Within r²SCAN, Hf4Nb2Pt6In4SnSb in C2, monoclinic is found to have a formation energy of -0.8 eV per atom.
Within the study of doping limits (r2SCAN+rVV10, against HSE06's band edges), ordered AlSe0.5S0.5 in R3m, rhombohedral is found to have a p-type doping limit above the valence-band top of -0.06 eV and a higher doping limit of -0.06 eV.
NdN in Fm-3m, cubic was studied in r²SCAN, where its density equals 7.67 g/cm³. Measurements on NdN (Fm-3m) find a density of 7.7 g/cm³ (X-ray density).
Within r2SCAN+rVV10, Mg9Sb2Te6 in P-3m1, trigonal is found to have a shear modulus of 22 GPa and a Young's modulus of 58 GPa.
Within r²SCAN, the (0001) surface of Ti4InC3 in P63/mmc is found to have a surface energy of 1.8 J/m².
Within RPBE, the (011) surface of NbO2 in P21/c is found to have an adsorption energy of whole N2 in RPBE of -0.23 eV.
Within r²SCAN, Tm6MgS8 in Fm-3m, cubic is found to have a formation energy of -2.2 eV per atom.
Within r²SCAN, YAg3Si2O7 (10-10) in P6_3/m, hexagonal is found to have an ionization potential of 6.2 eV.
K4MgTe3 in P2_1, monoclinic was studied in r2SCAN+rVV10, where its formation energy equals -1.2 eV per atom.
Within r2SCAN+rVV10, LiNb2S4 in C2/m is found to have a bulk modulus of 58 GPa.
Sn5As6 in C2/m, monoclinic was studied in r²SCAN, where its volume equals 26 Å³ per atom.
Within a fit to the RPA's screening (on r2SCAN's bands), ZnAu3O4 in R-3m is found to have an inverse range of the screening of 1.26 Å⁻¹.
CaAs2O6 in P-31m, trigonal was studied in r²SCAN, where its bulk modulus equals 133 GPa.
Within an estimate of Ce³⁺'s light (r2SCAN+U ΔSCF and a learned potential's force constants, scaled to measurement), LiBaMgGaSiN4 in I-4 is found to have an estimated energy of Ce³⁺'s 5d-4f emission of 1.68 eV.
Within r2SCAN+U, LiMnFeO4 in P4_122, tetragonal is found to have a largest atomic moment of 3.98 μB, a magnetisation of 0.33 T and a lead of parallel spins over the best other order of -30 meV per magnetic atom.
Within HSE, Hg3CdO4 in C2 is found to have a calculated band gap of 2.2 eV.
Within r²SCAN, ZrAl2 (311) in Cmmm, orthorhombic is found to have a work function of 4.3 eV.
ScAl3O6 in R-3, rhombohedral was studied in r²SCAN, where its formation energy equals -3.4 eV per atom.
KNa2BiO4 in C2/m, monoclinic was studied in HSE, where its calculated least direct gap equals 2.51 eV and its calculated band gap with spin-orbit coupling equals 2.51 eV.
delafossite AgNiO2 in R-3m, rhombohedral was studied in r²SCAN, where its formation energy equals -0.8 eV per atom.
The (110) surface of Ca3SbN in Pm-3m was studied in r2SCAN+rVV10 (remark: may be polar), where its surface energy equals 1.8 J/m².
Within r²SCAN, K2Br (10-13) in P6_3/mmc, hexagonal is found to have a surface energy of 0.1 J/m².
Nb4O5 in P4_2/nmc, tetragonal was studied in r2SCAN+rVV10, where its bulk modulus equals 252 GPa.
Within r²SCAN, Y3Ni2RhSb3 (11-20) in P3m1, trigonal (no spin) is found to have a work function of 3.7 eV.
Ag3TaTe4 (110) in P-43m, cubic was studied in r²SCAN, where its surface energy equals 0.4 J/m².
FePt in I4_1/amd, tetragonal was studied in r²SCAN, where its net magnetic moment equals 1.8 μB per atom. Experiment gives FePt (P4/mmm) a saturation moment per atom of 1.7 μB (magnetization).
Within HSE, PtSc16Si15O56 in R-3m, rhombohedral is found to have a calculated band gap of 5.2 eV.
Within r²SCAN, RbTa8B2Te8 in P4/m, tetragonal is found to have a formation energy of -0.6 eV per atom.
Within HSE, Ca6C9H9I2Br10 in P-3, trigonal is found to have a calculated band gap of 3.2 eV.
Within r²SCAN, the (010) surface of La2Pd3Ge5 in Ibam is found to have a surface energy of 1.1 J/m².
Zr2Se3 in C2/m, monoclinic was studied in r2SCAN+rVV10, where its density equals 6.09 g/cm³, its energy above competing phases equals 11 meV/atom, its cohesive energy equals 5.60 eV/atom and its states at Fermi level equals 0.49 per eV per atom.
Within G0W0 with spin-orbit coupling, Bi4Sc3InO16 in P2 is found to have a calculated band gap of 2.4 eV.